DFT results

formula, space group, case, method, remark, result, measured
TaMo2RuGe8, Pm, "neutral vacant Ge site (Va(Ge)) (site 6 of 8), 24-atom host supercell", r²SCAN, -, average outward displacement of the defect's nearest neighbors -0.040 Å; max. displacement of host atoms 0.265 Å, -
ScSbSeTe2, C2/m, "sheet, 1 layer", HSE06+D3, -, E_vac − E_CBM 4.0 eV, -
SnGeSi5C, I-4, -, HSE06, -, conduction-band effective mass 0.25 m_e, -
MgHf3Pd12, P4/mmm, "Au-on-Pd substitution (Au(Pd)) (site 1 of 5), on 1 of 24 sublattice sites", N12, doubtful, DOS near E_F (about ±0.4 eV) 0.239 states/eV per atom, -
WRh5, Amm2, "(010) surface, thickness t = 8.2 Å", mBEEF, doubtful: it includes the strain energy of another functional's geometry, surface energy σ 2.7 J m-2, -
ordered In0.2Al0.8As0.2Sb0.6P0.2, Cm, -, HSE06, -, energy relative to the composition-weighted average of InAl4AsSb4 and InAl4AsP4 in their Imm2 forms 31.01 meV/atom, -
potassium hexaiodoplatinate, P4/mnc, "Te-on-I substitution (Te(I)) (5-fold site), on 1 of 24 sublattice sites", HSE06, doubtful, theoretical largest energy gap near the Fermi level 0.893 eV; theoretical E_gap (HOMO-LUMO) 0.893 eV, undoped K2PtI6 (P4/mnc): band gap 1.36 eV (powder)
Sc4Ir3Ag, R-3m, "neutral Ir-on-Ag antisite defect (Ir(Ag)), pure-element reservoirs, 32-atom supercell", PBEsol, -, E_form -1.1 eV, -
Rb2CaZn2S4, C2/m, "neutral S vacancy (3-fold site), 36-atom cell", HSE06, -, theoretical largest energy gap near the Fermi level 2.498 eV; theoretical E_gap (HOMO-LUMO) 2.498 eV, -
RbTlS, P3m1, "(11-20) surface, thickness t = 6.4 Å", HSE06, -, ionisation energy 4.2 eV, -
γ-erbium trihydride, -, "neutral vacant H site (Va(H)) (9-fold site), supercell of 24 atoms, under erbium-rich conditions", PBEsol, -, E_form -0.6 eV, -
Ca6Pd5Ag, Cmmm, -, PBEsol, -, B_0 60 GPa, -
ordered Cd0.5Zn0.5S, Pmc21, "(110) surface, thickness t = 10.2 Å", HISS, -, theoretical energy band gap 3.3 eV, -
InB5N4As2, Cm, -, r²SCAN, -, length of lattice vector a 9.994 Å; lattice parameter b 3.012 Å; cell length c 8.760 Å, -
Ta2Ru, Cmcm, -, r²SCAN, -, length of lattice vector a 3.171 Å; lattice parameter b 13.62 Å; cell length c 4.559 Å, -
Ti6TaAlC4, P-6m2, "neutral Ti-on-Ta antisite defect (Ti(Ta)), 48-atom host supercell", r²SCAN, -, average outward displacement of the defect's nearest neighbors -0.002 Å; max. displacement of host atoms 0.074 Å, -
ordered PbSn3Se3.5S0.5, Cm, -, r2SCAN+rVV10, -, conduction-band effective mass 0.20 m_e, -
ordered Mg0.25Cd0.5Zn0.25Se, P3m1, "(11-20) surface, thickness t = 6.3 Å", HSE06, -, ionisation energy 6.5 eV, -
MgLa2CBi, P4/mmm, "neutral Mg vacancy, 40-atom cell", SCAN+rVV10, doubtful, DOS near E_F (about ±0.4 eV) 0.364 states/eV per atom, -
iron carbodiimide, P63/mmc, "(11-20) surface, thickness t = 6.1 Å", r²SCAN, not the ground state, total magnetic moment per atom 1.0 μ_B/atom, -
KInGe2O6, C2/c, -, HSE06, -, E_f -1.8 eV per atom, -
ordered In0.6Ga0.4P, I-4m2, -, v2-sregTM, -, theoretical largest energy gap near the Fermi level 1.175 eV; theoretical E_gap (HOMO-LUMO) 1.175 eV, -
Sr5Al5Sn, P-6m2, "neutral Sr vacancy (16-fold site), 44-atom cell", r²SCAN, -, DOS near E_F (about ±0.4 eV) 0.429 states/eV per atom, -
MgIn6Sn2, P-3m1, -, LDA (VWN), doubtful, DOS near E_F (about ±0.2 eV) 0.409 states/eV per atom, -